Simulation summary

## Mo3S7TeW (space group P3m1)
DFT-LDA results
remark: doubtful: it includes the strain energy of another functional's geometry
formation energy: -0.95 eV per atom

## AsGaInP (space group Pmm2)
evGW0@r2SCAN results
calculated VBM–CBM gap: 1.24 eV

## Mg6O8Ti (space group Fm-3m)
GGA-PBEsol results
remark: doubtful
effective mass of electrons: 2.74 mₑ

## Ba2Bi3Na8Sb (space group Pm)
GGA-PBEsol results
ρ: 4.499 g/cm3
mean nearest-neighbor separation: 3.220 Å
a-axis lattice constant: 9.385 Å
cell parameter along the b axis: 5.287 Å
lattice parameter c: 9.514 Å
conventional unit-cell parameter β: 109.3 degrees

## GaPdRhTi (space group F-43m)
RPA@PBEsol results
remark: doubtful: it includes the strain energy of another functional's geometry
formation energy: -0.76 eV per atom

## Al4PAsSb2 (space group Amm2), at 1 GPa
r²SCAN results
a-axis lattice constant: 4.133 Å
cell parameter along the b axis: 8.263 Å
lattice parameter c: 11.71 Å
ρ: 3.796 g/cm3
mean nearest-neighbor separation: 2.481 Å
average Al-site bond length (4 nearest neighbors): 2.535 Å

## Co3GeHf3Si2 (space group P-6)
LDA (VWN) results
density of states within about 0.2 eV of the Fermi energy: 0.680 states/eV per atom

## Sr2Ta2O7 (space group Cmcm)
HSE results
calculated minimum vertical band gap: 4.386 eV
measured: band gap 4.6 eV (powder)

## BiCoInNi3 (space group P-6m2)
r²SCAN results
ρ: 10.90 g/cm3
mean nearest-neighbor separation: 2.510 Å
a-axis lattice constant: 4.309 Å
lattice parameter c: 5.294 Å
average Co-site bond length (11 nearest neighbors): 2.709 Å

## Co2Cu3W3 (space group P-62m), on the lattice of Ti3Co2Cu3
r²SCAN results
remark: doubtful: the average over energy may be far from the value at the Fermi level itself, and can even change the other way
density of states within about 0.2 eV of the Fermi energy: 0.809 states/eV per atom

## MoO3 (space group Cmcm), -2% uniaxial strain along [100]
r2SCAN+rVV10 results
a-axis lattice constant: 3.674 Å
cell parameter along the b axis: 14.04 Å
lattice parameter c: 3.746 Å
ρ: 4.945 g/cm3
mean nearest-neighbor separation: 1.787 Å
smallest first-neighbour distance of oxygen: 1.669 Å
measured: unstrained MoO3 (molybdite, orthorhombic, Pnma): density 4.692 g/cm³ (294 K)

## CaO12Sr3 (space group C2), +1.8% shear strain between [010] and [001]
HSE results
calculated minimum vertical band gap: 4.535 eV
hole effective mass m_h* harmonically averaged over directions: 2.157 mₑ

## Nb2Sn (space group I4/mmm)
PET-MAD-S 1.6 (machine-learned potential) results
K_0: 147 GPa

## C7H5Br2NO2 (space group P-1), at 4.5 GPa
r2SCAN+D3(BJ) results
atomic volume: 10.0 Å³ per atom
measured: C7H5Br2NO2 (P-1) at ambient pressure: volume 12.35 Å³/atom (293 K, diffraction)

## Cu7Pb (space group Fm-3m)
rSCAN results
atomic volume: 13.2 Å³ per atom

## Ga3Ni2Ti3 (space group P-62m), on the lattice of Ti3Ru2Ga3
MS1 results
density of states within about 0.2 eV of the Fermi energy: 0.817 states/eV per atom

## O12Ti3Y4 (space group R-3)
MACE-MPA-0 (machine-learned potential) results
K_0: 175 GPa

## BiAsS (space group Pnma)
HSE results
calculated VBM–CBM gap: 0.00 eV

## AlFe2GaRh2Ti2 (space group P-4m2), +6.75% shear strain between [100] and [001]
r²SCAN results
energy difference ΔE with respect to the unstrained lattice: 24.40 meV/atom
τ: 8.866 GPa

## H8SnSr2 (space group C2/m), +2% biaxial strain in the (001) plane, other dimensions held
GGA-PBEsol results
energy difference ΔE with respect to the unstrained lattice: 1.774 meV/atom
mean biaxial stress (tension positive): 1.342 GPa

## AgO5Te2 (space group C2/c)
rev-vdW-DF2 results
atomic volume: 15.1 Å³ per atom

## Sr3In3Ge2NbO14 (space group P321)
HSE results
formation energy: -2.31 eV per atom

## As2Ba3OZn (space group P4/mmm), at 1 GPa
HSE results
atomic volume: 32.4 Å³ per atom

## NaBaTiBiO6 (space group F-43m)
DD-RSH-CAM results
calculated minimum vertical band gap: 3.194 eV